r2SCAN run on BaAg6P2 in P4/mmm, no. 123 finished: lattice parameter a = 4.336 Å, c-axis length = 9.690 Å
r2SCAN run on Pt2Sn3 in P63/mmc, Rh substituting for Pt, 25% Rh finished: lattice parameter a = 4.320 Å, c-axis length = 13.15 Å, average distance from the dopant site to its 8 nearest neighbors = 2.746 Å, per-atom volume change ΔV/V_0 = -1.617 %
r2SCAN run on CaF2-type NiSi2, Mg atom occupying a Ni lattice site (MgNi), 1 in 16 finished: lattice parameter a = 5.436 Å, average distance from the dopant site to its 8 nearest neighbors = 2.528 Å, per-atom volume change ΔV/V_0 = 3.180 %
r2SCAN run on InGaAlP3 in Pm, no. 6, Ge atom occupying a Ga lattice site (GeGa) (site 1 of 2), 1 in 4 finished: lattice parameter a = 6.910 Å, b-axis lattice constant = 3.984 Å, c-axis length = 9.686 Å, average distance from the dopant site to its 4 nearest neighbors = 2.445 Å, per-atom volume change ΔV/V_0 = 0.712 %
r2SCAN run on In2Ga2P3Sb in P1 finished: lattice parameter a = 4.109 Å, b-axis lattice constant = 7.171 Å, c-axis length = 7.178 Å
r2SCAN run on YbAu4 in C2/m, no. 12, In atom occupying an Au lattice site (InAu), 1 in 24 finished: lattice parameter a = 9.427 Å, b-axis lattice constant = 4.290 Å, c-axis length = 6.662 Å, average distance from the dopant site to its 12 nearest neighbors = 3.028 Å, per-atom volume change ΔV/V_0 = 0.697 %
r2SCAN run on YbAl2Ge2 in P-3m1, no. 164 finished: lattice parameter a = 4.178 Å, c-axis length = 6.878 Å; vs experiment: a = 4.179, c = 7.055 Å (293 K, diffraction)
r2SCAN run on InAlO3 in R3c, no. 161, Mg atom occupying an Al lattice site (MgAl), 1 in 8 finished: lattice parameter a = 5.159 Å, c-axis length = 13.50 Å, average distance from the dopant site to its 6 nearest neighbors = 2.061 Å, per-atom volume change ΔV/V_0 = 1.967 %